Simulation summary

| compound | space group | theory | remark | result | observed |
|---|---|---|---|---|---|
| CrNi2Al3 | P4/mmm | GGA-PBEsol | not the ground state | mean atomic volume 12.2 Å3/atom | - |
| hexagonal GaS | - | r²SCAN0 | - | calculated direct band gap 3.764 eV | smallest direct gap = 3.05 eV |
| RbIrAsO6 | P312 | GGA-PBEsol | - | net spin moment 0.12 Bohr magnetons per atom | - |
| La2GeBr2 | R-3m | optB88-vdW | - | elastic stiffness constant C33 29.17 GPa; elastic stiffness constant C44 11.20 GPa; polycrystalline Poisson's ratio ν (Hill average) 0.254 | - |